Computed values

| Compound | Space group | Method | Remark | Result | measured |
|---|---|---|---|---|---|
| orthorhombic ZrTi2Al | Amm2 | DFT (r2SCAN) | - | largest site-resolved magnetic moment 0.51 μ_B; μ_0M 0.00 T; abs(P(E_F)) 0.00 % | - |
| trirutile V2WO6 | - | r²SCAN+rVV10 | - | largest site-resolved magnetic moment 1.41 μ_B; μ_0M 0.00 T; energy advantage of parallel spin alignment over the best alternative arrangement -24 meV per magnetic atom | ordered moment 0.9 μB (for V, neutron powder diffraction) |
| La2Co3RuGe4 | P-4m2 | DFT (r2SCAN) | - | largest site-resolved magnetic moment 1.16 μ_B; μ_0M 0.00 T; abs(P(E_F)) 0.00 %; energy advantage of parallel spin alignment over the best alternative arrangement -14 meV per magnetic atom | - |
| tetragonal Ba2YO4 | I4/mmm | DFT (r2SCAN) | - | largest site-resolved magnetic moment 0.34 μ_B; μ_0M 0.09 T; abs(P(E_F)) 30 %; energy advantage of parallel spin alignment over the best alternative arrangement 6 meV per magnetic atom | - |
| t-LiFeO2 | Pna2_1 | r²SCAN+U | - | largest site-resolved magnetic moment 3.71 μ_B; μ_0M 0.00 T; energy advantage of parallel spin alignment over the best alternative arrangement -252 meV per magnetic atom | LiFeO2 (tetragonal, I41/amd): ordered moment 4.5 μB (for Fe, 77 K) |
| rhombohedral Mg2AlCr3S8 | R-3m | DFT (r2SCAN) | - | largest site-resolved magnetic moment 2.79 μ_B; μ_0M 0.00 T; energy advantage of parallel spin alignment over the best alternative arrangement -5 meV per magnetic atom | - |
| monoclinic CoPO4 | Cc | r²SCAN+U+rVV10 | - | largest site-resolved magnetic moment 2.89 μ_B; μ_0M 0.00 T; energy advantage of parallel spin alignment over the best alternative arrangement -15 meV per magnetic atom | CoPO4 (Pnma): ordered moment 3.1 μB (for Co, neutron powder diffraction) |
| FeAl | P4/mmm | DFT (r2SCAN) | - | largest site-resolved magnetic moment 2.26 μ_B; μ_0M 0.00 T; abs(P(E_F)) 0.00 %; energy advantage of parallel spin alignment over the best alternative arrangement -176 meV per magnetic atom | FeAl (Pm-3m): ordered moment 0 μB (for Fe) |
| Ba3CrSe5 | P63/mcm | DFT (r2SCAN) | - | largest site-resolved magnetic moment 2.90 μ_B; μ_0M 0.00 T; abs(P(E_F)) 0.00 % | - |
| orthorhombic BaSm2CoO5 | Immm | r²SCAN+U | 4f moments left out | largest site-resolved magnetic moment 2.46 μ_B; μ_0M 0.00 T; energy advantage of parallel spin alignment over the best alternative arrangement -54 meV per magnetic atom | - |
| rhombohedral DyUN2 | R-3m | DFT (r2SCAN) | 4f moments left out | largest site-resolved magnetic moment 1.73 μ_B; μ_0M 0.00 T; abs(P(E_F)) 0.00 %; energy advantage of parallel spin alignment over the best alternative arrangement -23 meV per magnetic atom | - |
| monoclinic Sc2Zr | C2/m | DFT (r2SCAN) | the magnetic order is undecided | largest site-resolved magnetic moment 0.23 μ_B; μ_0M 0.10 T; abs(P(E_F)) 29 %; energy advantage of parallel spin alignment over the best alternative arrangement 1 meV per magnetic atom | - |
| monoclinic Mg2MnTa2O8 | C2/c | r²SCAN+U | - | largest site-resolved magnetic moment 4.22 μ_B; μ_0M 0.00 T; energy advantage of parallel spin alignment over the best alternative arrangement -4 meV per magnetic atom | - |
| CaMn3Ti4O12 | Im-3 | DFT (r2SCAN) | - | largest site-resolved magnetic moment 4.03 μ_B; μ_0M 0.00 T; energy advantage of parallel spin alignment over the best alternative arrangement -9 meV per magnetic atom | - |
| orthorhombic U3Co2Ge7 | Cmmm | DFT (r2SCAN) | - | largest site-resolved magnetic moment 2.40 μ_B; μ_0M 0.00 T; abs(P(E_F)) 0.00 %; energy advantage of parallel spin alignment over the best alternative arrangement -45 meV per magnetic atom | - |
| trigonal Fe2Ge | P-3m1 | DFT (r2SCAN) | - | largest site-resolved magnetic moment 2.86 μ_B; μ_0M 1.46 T; abs(P(E_F)) 44 %; energy advantage of parallel spin alignment over the best alternative arrangement 29 meV per magnetic atom | - |